Simulation summary

delafossite CuGaO<sub>2</sub> (R-3m), substitutional P on the Ga site, dopant: P, 25% by LDA => calculated maximum bandgap in the neighbourhood of the Fermi energy 1.044 eV, calculated HOMO-LUMO gap 1.044 eV; vs experiment: undoped CuGaO2 (R-3m): band gap = 2.55 eV (powder, optical absorption)
TlMnAsI6 (P312) by DD-r²SCANH => calculated maximum bandgap in the neighbourhood of the Fermi energy 2.540 eV, calculated HOMO-LUMO gap 2.540 eV, largest single-site spin moment (m<sub>max</sub>) 4.641 Bohr magnetons
YS2 (C2/m), La substituting for Y, 1 in 8 by OFR2 => calculated maximum bandgap in the neighbourhood of the Fermi energy 2.005 eV, calculated HOMO-LUMO gap 2.005 eV
La<sub>6</sub>IrO<sub>12</sub> (R-3), neutral interstitial La, supercell size: 38 atoms by r2SCAN (remark: doubtful: the run may have ended in a false, metastable or unconverged electronic or spin state) => calculated maximum bandgap in the neighbourhood of the Fermi energy 2.355 eV, calculated HOMO-LUMO gap 0.000 eV
RaHfS<sub>3</sub> (Pm), neutral vacant S site (site 1 of 2), supercell size: 30 atoms by PBEsol => calculated maximum bandgap in the neighbourhood of the Fermi energy 0.851 eV, calculated HOMO-LUMO gap 0.000 eV
MgGaAlO<sub>4</sub> (C2/m), substitutional Cd on the Ga site, on 1 of 6 sublattice sites by r2SCAN => calculated maximum bandgap in the neighbourhood of the Fermi energy 3.926 eV, calculated HOMO-LUMO gap 0.027 eV
In5N2P3 (Cm), neutral P interstitial, 30-atom cell by r²SCAN+D3(BJ)-ATM => calculated maximum bandgap in the neighbourhood of the Fermi energy 0.224 eV, calculated HOMO-LUMO gap 0.000 eV
Na<sub>2</sub>Ga<sub>2</sub>O<sub>2</sub>SSe (Pm) by HSE06 => calculated maximum bandgap in the neighbourhood of the Fermi energy 3.485 eV, calculated HOMO-LUMO gap 3.485 eV